DFT results

SevenNet-0 (machine-learned potential) run on FeAsI (Pmn21) finished: volume per atom = 19.4 Å³ per atom
PET-MAD-S 1.6 (machine-learned potential) run on w-boron nitride finished: volume per atom = 5.9 Å³ per atom; vs experimental value: BN (F-43m): volume 5.91 Å³/atom (diffraction)